When Nb11MnSi24 [C222] is calculated with DFT (PBEsol), the average volume per atom is 14.2 Å^3/atom.
We ran r2SCAN meta-GGA on RuPtGa3 [I4mm] and found that its incompressibility is 182 GPa.
When monoclinic K4Ti9Sb6Te6 [Pm] is calculated with r2SCAN+rVV10 (remark: the magnetic order is undecided), the magnetization M is 0.02 Bohr magnetons per atom.
We ran HSE06 hybrid DFT on Al2SiSe [Pna21] and found that its calculated minimum direct band gap is 2.11 eV, its calculated band gap with SOC is 1.92 eV, its crystallographic density D_x is 2.85 g/cm³ and its signed distance to the hull of all other phases (positive above) is 75 meV/atom.
When a (01-18)-oriented rhombohedral Ca-Al compound CaAl3 surface [R-3m] is calculated with r2SCAN meta-GGA, the surface energy per unit area is 0.93 J m-2.
When trigonal KZnBe3AsTe3 [P3m1] is calculated with r2SCAN meta-GGA, the average volume per atom is 23.8 Å^3/atom.
When rhombohedral potassium yttrium iridium oxide K3YIr6O19 [R3] is calculated with r2SCAN meta-GGA, the highest magnetic moment on any atom is 0.49 μ_B, the volume magnetization μ_0M is 0.00 T, the magnitude of the spin polarisation of the Fermi-level density of states is 0.00 % and the ferromagnetic stabilization energy relative to the lowest competing magnetic order is -9 meV per magnetic atom.
We ran r2SCAN meta-GGA on tetragonal Ag8Mo3O12(AsO4) [P-4m2] and found that its average volume per atom is 13.9 Å^3/atom.
We ran HSE06+D3 on SiS2 [P42/nmc] and found that its calculated energy gap is 2.62 eV.
We ran r2SCAN meta-GGA on C in an interstitial position in rhombohedral Tc-Pt compound TcPt4 [R-3m] and found that its binding energy of a single interstitial C atom is -0.51 eV, its partial atomic volume of a single added C atom is 7.5 Å^3 and its change in total cell magnetisation on addition of one carbon atom is 0.00 μ_B.
We ran r2SCAN+rVV10 on CuInSe2 [Cmmm] and found that its average volume per atom is 25.5 Å^3/atom. When CuInSe2 (I-42d) is measured, the volume is 24.26 Å³/atom (diffraction).
When a neutral N vacancy in Si15O8N14 [Pc] (N-rich) is calculated with r2SCAN meta-GGA, the E_f is 4.93 eV.
We ran r2SCAN meta-GGA on RaGe [P212121] and found that its average volume per atom is 35.9 Å^3/atom.
When the (210) surface of LaLuO3 [Pnma] is calculated with r2SCAN meta-GGA, the surface energy per unit area is 1.39 J m-2.
When the (116) surface of ZrTiBi [I4/mmm] is calculated with r2SCAN+rVV10, the work function is 3.67 eV.
We ran r2SCAN meta-GGA on rhombohedral scandium zirconium titanium nitride Sc2ZrTi2N5 [R-3m] and found that its crystallographic density D_x is 5.39 g/cm³, its signed distance to the hull of all other phases (positive above) is 33 meV/atom, its cohesive energy is 6.74 eV per atom and its Fermi-level density of states is 0.27 per eV per atom.